How well do first-principles methods describe B2 YbAu?

### Volume
| source | value | notes |
|---|---|---|
| r²SCAN+rVV10 | 22.09 Å³/atom | calculated |
| DFT-r2SCAN | 22.59 Å³/atom | calculated |
| expt. | 23.02 Å³/atom | diffraction |
| expt. | 22.62 Å³/atom | diffraction |